Simulation summary

Compound	Space group	System	Functional	Volume [Å3/atom]	experiment
trigonal Zr3S4Te2	P3m1	-	r2SCAN+rVV10	25.5	-
rhombohedral Al2S3	R-3c	4 GPa	r2SCAN meta-GGA	16.6	-
Y2CuAgC	P4/mmm	-	HISS	19.1	-
trigonal MgRh2ZnGa2	P-3m1	-	DFT (PBEsol)	14.2	-
LaNbO4	I41/a	+0.8% biaxial strain in the (001) plane	WC	14.0	unstrained LaNbO4 (C2/c): volume 13.85 Å³/atom (diffraction)
monoclinic NbVB8	C2/m	12 GPa	r2SCAN meta-GGA	8.1	-
monoclinic PbCO2Cl	C2/m	under biaxial strain of -1% in the (010) plane	MACE-MPA-0 (machine-learned potential)	17.5	-
hexagonal HfZrCSe	P-6m2	-	DFT (PBEsol)	15.7	-
orthorhombic TiNiGe	Pnma	-	PET-OMat-S+D3(BJ) (machine-learned potential)	13.5	-
BaO	P63mc	-	r2SCAN+D3(BJ)-ATM	24.1	-
rhombohedral In2Ga2S3Se	R3m	under biaxial strain of -1% in the (0001) plane	optB88-vdW	25.4	-
monoclinic AgTl2TaO4	Cm	-	SevenNet-l3i5 (machine-learned potential)	20.1	-
3R-MoSe2	R3m	uniaxially strained by +0.75% along [11-20]	rev-vdW-DF2	20.6	-
cubic Al3InSb4	P-43m	-	SCAN+rVV10	30.4	-
monoclinic HfMoSn2S8	C2/m	2 GPa	r2SCAN meta-GGA	22.1	-
Cu2CdSiSSe3	Cm	-	DFT (PBEsol)	21.0	-